Comparing methods with experiment: lattice constant a

CeNi2Al3 (P6/mmm). Calculations give 5.253 Å with r2SCAN, 5.291 Å with PBE, 5.347 Å with HSE06, 5.343 Å with PBE0 and 5.232 Å with PBEsol. In the lab it is 5.28 Å (CaCu5 type superstructure) and 5.329 Å (polycrystal, powder X-ray diffraction).

Cr3Ge (Pm-3n). Calculations give 4.546 Å with r2SCAN, 4.582 Å with PBE and 4.528 Å with PBEsol. Measurements give 4.623 Å (β-W type) and 4.61 Å (cubic).

cubic perovskite CsCaF3 (Pm-3m). Calculations give 4.526 Å with r2SCAN, 4.496 Å with PBEsol and 4.583 Å with PBE. Measurements give 4.522 Å (perovskite, cubic or pseudocubic perovskite cell), 4.526 Å and 4.52 Å (perovskite).

Ca2Pb3As3O12Cl (P63/m). Calculations give 10.21 Å with PBEsol. In the lab it is 10.14 Å (hedyphane).